Calculated properties

hcp Zn (P63/mmc), -2.4% biaxial strain in the (0001) plane | DFT-PBEsol | resistivity at 300 K 9.6 μΩ cm [measured: unstrained Zn (hcp, P63/mmc): resistivity 5.9 μΩ cm (293 K)]
AlB2-type TaB2, at 3 GPa | DFT-PBEsol | lattice constant a 3.079 Å | lattice constant c 3.276 Å | density 12.50 g/cm³ | mean distance to the nearest neighbour 1.991 Å | shortest distance from B to its first shell of neighbours 1.778 Å | longest distance from B to its first shell of neighbours 1.778 Å [measured: TaB2 (C32, P6/mmm) at ambient pressure: a = 3.09, c = 3.24 Å; TaB2 (P6/mmm) at ambient pressure: density 12.58 g/cm³]
SrPd5 (P6/mmm, no. 191) | DFT-PBEsol (remark: without LO-TO splitting) | highest zone-center phonon frequency 252 cm⁻¹
Nb2TaRu3 (P4/mmm, no. 123) | DFT-PBEsol | volume 15.5 Å³ per atom
L12 ScAl3 | PET-OMAD-S (machine-learned potential) | shear modulus (Hill average) 62.10 GPa | Young's modulus (Hill average) 149.1 GPa | elastic constant C11 158.5 GPa | elastic constant C12 44.96 GPa | elastic constant C44 65.93 GPa | highest zone-centre vibration of the computed cell 344.0 cm⁻¹ [measured: shear modulus 68 GPa (L1_2, 298 K), Young's modulus 166 GPa (295 K)]
TiTa2NbGe4 (I-4m2, no. 119) | DFT-PBEsol | lowest optical phonon at the zone centre (negative if imaginary) 21.91 cm⁻¹
B2 TiRu (Pm-3m), +3% biaxial strain in the (110) plane | PET-OMat-S (machine-learned potential) | energy relative to the unstrained cell 27.54 meV/atom | mean in-plane stress, positive in tension 9.491 GPa
B1 MgO | GW (G0W0@PBE) | calculated band gap 7.22 eV [measured: band gap 7.8 eV (direct)]
fluorite-type SrF2, at 5 GPa | DFT-PBE | mean electron effective mass 0.51 electron masses
gamma-VH2 (Fm-3m) | DFT-PBE | formation energy -0.21 eV per atom
WTa2 (P-3m1) | DFT-PBEsol | density of states within about 0.2 eV of the Fermi level 0.943 states/eV per atom | mean Fermi velocity 4.821 10⁵ m/s | Drude plasma energy (mean over directions) 7.241 eV | Drude plasma energy (in the basal plane) 7.263 eV | Drude plasma energy (along c) 7.195 eV | resistivity times mean free path, ρλ (mean over directions) 6.112 10⁻¹⁶ Ω m²
BaAlSiH (P3m1, no. 156), [0001] axis strained by -2.4%, remaining dimensions unchanged | GW (G0W0@PBE) | calculated band gap 1.00 eV
cubic NbC, ε_biax = -0.8% in the (111) plane | PET-OMat-S (machine-learned potential) (remark: without LO-TO splitting) | highest zone-center phonon frequency 494 cm⁻¹ [measured: unstrained NbC (Fm-3m): zone-centre TO phonon 17 THz (zone-centre optical mode, TO and LO not distinguished)]
hcp Hf (P6_3/mmc, no. 194) | DFT-PBEsol | elastic Debye temperature 240.8 K [measured: Debye temperature 252 K (hex)]
CaCl2 (Fm-3m) | DFT-PBEsol | lowest optical phonon at the zone centre (negative if imaginary) 160.6 cm⁻¹
cubic perovskite KMgH3, [111] axis strained uniaxially by -0.75% | PBE+D3(BJ) | volume 12.3 Å³ per atom [measured: unstrained KMgH3 (Pm-3m): volume 13.04 Å³/atom (diffraction)]